Calculated properties

Task: estimate the GGA-PBEsol result for VTe in Cmcm (-1% biaxial strain in the (001) plane).
Answer: a-axis length 4.149 Å, unit-cell parameter b 7.116 Å, cell parameter along the c axis 5.585 Å, crystal density 7.193 g/cc, mean NN distance 2.762 Å and lattice strain perpendicular to the (001) planes 1.839 %

Task: estimate the r²SCAN result for the Ir-Fe-Pd compound Ir3Fe3Pd in Cmcm, orthorhombic (at p = 6 GPa).
Answer: a-axis length 3.831 Å, unit-cell parameter b 25.11 Å, cell parameter along the c axis 3.855 Å, crystal density 15.23 g/cc, mean NN distance 2.557 Å and shortest Pd–neighbor distance in the first coordination shell 2.566 Å

When Ni3S4 (Fd-3m) at ambient pressure is measured, a = 9.489 Å (powder, X-ray diffractometer). When Ni3S4 (polydymite, Fd-3m) at ambient pressure is measured, the density is 4.77 g/cm³.
Task: estimate the r²SCAN result for Ni3S4 in Fd-3m (at 8 GPa).
Answer: a-axis length 9.215 Å, crystal density 5.166 g/cc, mean NN distance 2.152 Å, shortest S–neighbor distance in the first coordination shell 2.120 Å, longest S–neighbour distance in the first coordination sphere 2.234 Å and volume strain εV -5.376 %

Experimentally, MgSnF6 (R-3) has a = 5.31, c = 13.58 Å (LiSbF6 type).
Q: What does HSE give for MgSnF6 (magnesium tin fluoride) in R-3, rhombohedral?
A: The a-axis length is 5.422 Å, the cell parameter along the c axis is 13.69 Å, the crystal density is 3.672 g/cc and the mean NN distance is 1.972 Å.

Q: What does HSE give for HgZn3S2Se2 in R3m, rhombohedral (under biaxial strain of -1% in the (0001) plane)?
A: The a-axis length is 3.956 Å, the cell parameter along the c axis is 40.03 Å, the crystal density is 5.683 g/cc, the mean NN distance is 2.409 Å, the shortest S–neighbor distance in the first coordination shell is 2.339 Å and the longest S–neighbour distance in the first coordination sphere is 2.399 Å.

Task: estimate the r²SCAN result for the Cs-Rb-Sn-Bi compound Cs3RbSn4Bi4 in Cm, monoclinic.
Answer: a-axis length 29.42 Å, unit-cell parameter b 4.616 Å, cell parameter along the c axis 7.965 Å, crystal density 5.725 g/cc, mean NN distance 3.291 Å and lattice angle β of the conventional cell 105.7 degrees

Measurements on C8H8Br4 (P21/c) find a = 6.603 Å (173 K, X-ray diffraction, on the paper's own axes).
Q: What does r²SCAN+D3(BJ) give for C8H8Br4 in P2_1/c, monoclinic?
A: The a-axis length is 6.535 Å, the unit-cell parameter b is 12.35 Å, the cell parameter along the c axis is 8.213 Å, the crystal density is 2.682 g/cc, the mean NN distance is 1.301 Å and the lattice angle β of the conventional cell is 127.6 degrees.

Q: What does HSE06+D3 give for InGa7Se5S3 in P3m1 (-4.5% biaxial strain in the (0001) plane)?
A: The a-axis length is 3.561 Å, the cell parameter along the c axis is 33.21 Å, the crystal density is 4.981 g/cc, the mean NN distance is 2.389 Å, the shortest Ga–neighbor distance in the first coordination shell is 2.322 Å and the longest Ga–neighbour distance in the first coordination sphere is 2.611 Å.

Measurements on unstrained CeCoSi (PbFCl type, P4/nmm) find a = 4.036, c = 6.935 Å (single crystal).
Q: What does GGA-PBEsol give for CeCoSi (cerium cobalt silicide) in P4/nmm, tetragonal (uniaxial strain ∥ [001]: +1.5%)?
A: The a-axis length is 3.931 Å, the cell parameter along the c axis is 6.785 Å, the crystal density is 7.194 g/cc, the mean NN distance is 2.521 Å, the shortest Si–neighbor distance in the first coordination shell is 2.304 Å and the longest Si–neighbour distance in the first coordination sphere is 2.304 Å.

Task: estimate the r²SCAN result for SrMoW5S8 (strontium molybdenum tungsten sulfide) in P1, triclinic (at p = 5 GPa).
Answer: a-axis length 6.444 Å, unit-cell parameter b 6.487 Å, cell parameter along the c axis 6.525 Å, crystal density 8.282 g/cc, mean NN distance 2.434 Å and shortest Sr–neighbor distance in the first coordination shell 2.799 Å

Task: estimate the HSE result for ScInAl2N4 (scandium indium aluminum nitride) in Cmmm, orthorhombic (at p = 6 GPa).
Answer: a-axis length 6.088 Å, unit-cell parameter b 8.620 Å, cell parameter along the c axis 3.067 Å, crystal density 5.566 g/cc, mean NN distance 2.144 Å and shortest Al–neighbor distance in the first coordination shell 2.155 Å

Experiment gives TiSOCl6 (P-1) a = 6.179, b = 7.675, c = 10.714 Å (140 K, X-ray diffraction, on the paper's own axes).
Task: estimate the r²SCAN+D3(BJ) result for TiSOCl6 in P-1 (-2% biaxial strain in the (001) plane).
Answer: a-axis length 6.027 Å, unit-cell parameter b 7.491 Å, cell parameter along the c axis 10.88 Å, crystal density 2.396 g/cc, mean NN distance 2.033 Å and shortest S–neighbor distance in the first coordination shell 1.460 Å

Experimentally, COS (F0_2, R3m) at ambient pressure has a = 6.21, c = 5.87 Å (below 135 K).
Task: estimate the HSE06+D3 result for COS in R3m (at 1.5 GPa).
Answer: a-axis length 5.907 Å, cell parameter along the c axis 5.696 Å, crystal density 1.738 g/cc, mean NN distance 1.289 Å, shortest O–neighbor distance in the first coordination shell 1.161 Å and longest O–neighbour distance in the first coordination sphere 1.161 Å

Q: What does r²SCAN give for the Ir-Ni-Cu compound IrNi6Cu in P4/mmm, tetragonal?
A: The a-axis length is 3.565 Å, the cell parameter along the c axis is 7.038 Å, the crystal density is 11.29 g/cc and the mean NN distance is 2.490 Å.

Task: estimate the r²SCAN result for Ti2Co3Si (titanium cobalt silicide) in P6_3/mmc, hexagonal.
Answer: a-axis length 4.784 Å, cell parameter along the c axis 7.296 Å, crystal density 6.904 g/cc and mean NN distance 2.419 Å

Q: What does r²SCAN give for V4CoNi3Si4 in Pmm2 (at 4 GPa)?
A: The a-axis length is 3.778 Å, the unit-cell parameter b is 3.783 Å, the cell parameter along the c axis is 11.00 Å, the crystal density is 5.822 g/cc, the mean NN distance is 2.295 Å and the shortest V–neighbor distance in the first coordination shell is 2.275 Å.

Experimentally, C6H12 (P21/c) has a = 5.393 Å (single crystal, 110 K, single-crystal X-ray diffraction, on the paper's own axes).
Task: estimate the HSE06+D3 result for C6H12 in P2_1/c, monoclinic (at p = 1 GPa).
Answer: a-axis length 5.122 Å, unit-cell parameter b 10.75 Å, cell parameter along the c axis 9.908 Å, crystal density 1.111 g/cc, mean NN distance 1.091 Å and shortest C–neighbor distance in the first coordination shell 1.089 Å

In the lab, SrFeO3 (Pm-3m) shows a = 3.85 Å (perovskite) and a density of 5.488 g/cm³ (perovskite, from unit-cell volume).
Task: estimate the r²SCAN result for perovskite SrFeO3.
Answer: a-axis length 3.830 Å, crystal density 5.659 g/cc and mean NN distance 2.074 Å

Q: What does r²SCAN give for MgSnP2O8 in C2/m, monoclinic (under biaxial strain of -0.5% in the (010) plane)?
A: The a-axis length is 7.869 Å, the unit-cell parameter b is 5.273 Å, the cell parameter along the c axis is 6.506 Å, the crystal density is 4.097 g/cc, the mean NN distance is 1.603 Å and the shortest Mg–neighbor distance in the first coordination shell is 1.955 Å.

Task: estimate the HSE result for Hg2Zn3Se4Te in R3m, rhombohedral (at p = 4 GPa).
Answer: a-axis length 4.131 Å, cell parameter along the c axis 51.03 Å, crystal density 6.876 g/cc, mean NN distance 2.498 Å, shortest Hg–neighbor distance in the first coordination shell 2.591 Å and longest Hg–neighbour distance in the first coordination sphere 2.602 Å

Q: What does r²SCAN give for ZrNbSi2Bi2 in P4mm (+2.4% uniaxial strain along [001])?
A: The a-axis length is 3.745 Å, the cell parameter along the c axis is 8.888 Å, the crystal density is 8.767 g/cc, the mean NN distance is 2.793 Å, the shortest Si–neighbor distance in the first coordination shell is 2.648 Å and the longest Si–neighbour distance in the first coordination sphere is 2.821 Å.

Task: estimate the r²SCAN+D3(BJ) result for Ga3Se2S in P3m1.
Answer: a-axis length 3.697 Å, cell parameter along the c axis 23.73 Å, crystal density 4.719 g/cc and mean NN distance 2.410 Å

When TiPt (Pmma) is measured, a = 4.592, b = 2.761, c = 4.838 Å (powder, on the paper's own axes).
Task: estimate the r²SCAN result for B19 TiPt (under biaxial strain of +1% in the (100) plane).
Answer: a-axis length 4.566 Å, unit-cell parameter b 2.791 Å, cell parameter along the c axis 4.905 Å, crystal density 12.91 g/cc, mean NN distance 2.732 Å and shortest Pt–neighbor distance in the first coordination shell 2.732 Å

In the lab, ZrSi (Cmcm) shows a = 3.764, b = 9.917, c = 3.748 Å (diffraction, on the paper's own axes). In the lab, ZrSi (FeB type, Pnma) shows a density of 5.65 g/cm³ (x-ray).
Q: What does r²SCAN give for beta-ZrSi in Cmcm?
A: The a-axis length is 3.774 Å, the unit-cell parameter b is 9.945 Å, the cell parameter along the c axis is 3.756 Å, the crystal density is 5.622 g/cc and the mean NN distance is 2.591 Å.